| Compound | Symmetry | Functional | Heat of formation [eV atom⁻¹] | measured |
|---|---|---|---|---|
| triclinic CrSnF6 | P-1, triclinic | r2SCAN meta-GGA | -2.72 | - |
| KCoCrF6 | F-43m | r2SCAN meta-GGA | -2.83 | - |
| RbSrCuC4 | R3m | r2SCAN meta-GGA | 0.25 | - |
| xenotime-type europium phosphate | - | r2SCAN+rVV10 | -3.03 | EuPO4 (P21/c): formation enthalpy = -1870 kJ/mol (powder, 298 K, oxide melt solution calorimetry) |
| Y(OH)Se | P63mc | r2SCAN+rVV10 | -2.20 | - |
| Rb2NiS2 | Immm | r2SCAN meta-GGA | -0.99 | - |
| tetragonal YIr4B4 | P42/nmc, tetragonal | DFT (PBE) | -0.50 | - |
| AsCl5 | P-43m | r2SCAN+rVV10 | -0.61 | - |
| orthorhombic ScBC3 | Pbam, orthorhombic | DFT (PBE) | -0.29 | - |
| orthorhombic NaIn2 | Imma, orthorhombic | r2SCAN meta-GGA | -0.24 | - |
| orthorhombic VCoB2 | Pnma, orthorhombic | r2SCAN meta-GGA | -0.46 | - |
| trigonal BaPd5H6 | P3m1, trigonal | r2SCAN meta-GGA | -0.28 | - |
| orthorhombic HgTlAs | Pnma, orthorhombic | r2SCAN+rVV10 | 0.01 | - |
| ThTl2Po3 | C2/m | r2SCAN+rVV10 | -0.70 | - |
| hexagonal SrI2 (strontium iodide) | P63/m, hexagonal | r2SCAN+rVV10 | -1.91 | SrI2 (Pbca): formation enthalpy = -136.1 kcal/mol (298 K) |
| Ba2Mg2Ti3O10 | P4/mmm | DFT (PBE) | -2.88 | - |
| tetragonal Rb2PdCl4 (rubidium tetrachloropalladate) | P4/mmm, tetragonal | r2SCAN+rVV10 | -1.67 | - |
| orthorhombic Cr3ReO6F2 | Cmmm, orthorhombic | r2SCAN meta-GGA | -2.33 | - |
| monoclinic LiBeN | P21/c, monoclinic | r2SCAN+rVV10 | -1.02 | - |
| ordered inverse spinel Mg2VO4 | P4122, tetragonal | r2SCAN+U | -2.81 | - |
| K3Au3Bi2 | P63mc | r2SCAN+rVV10 | -0.35 | - |
| tetragonal Cs3FeCl2F4 | P4/mmm, tetragonal | r2SCAN meta-GGA | -2.60 | - |
| NiNbTe2 | Pmna | DFT (PBE) | -0.45 | - |
| TbAgTe2 | P-421m | r2SCAN+rVV10 | -1.08 | - |
| cubic Cs2KScCl6 | Fm-3m, cubic | DFT-LDA | -2.31 | - |
| trigonal KLaS2 (potassium lanthanum sulfide) | P-3m1, trigonal | r2SCAN+rVV10 | -2.14 | - |
| monoclinic Li3Sr2MnN4 | C2/c, monoclinic | r2SCAN meta-GGA | -0.79 | - |
| orthorhombic Li2CdCl4 | Imma, orthorhombic | r2SCAN+rVV10 | -1.82 | - |
| tetragonal K2O (potassium oxide) | I4/m, tetragonal | HSE06 hybrid DFT | -0.91 | K2O (anti-fluorite, Fm-3m): formation enthalpy = -86.4 kcal/mol (298 K) |
| cubic CrN2 (chromium dinitride) | Fd-3m, cubic | r2SCAN meta-GGA | 0.17 | - |
| Na3Au3Sb2 | R-3m | r2SCAN meta-GGA | -0.43 | - |
| LiCu2As2 | C2/m | r2SCAN meta-GGA | -0.25 | - |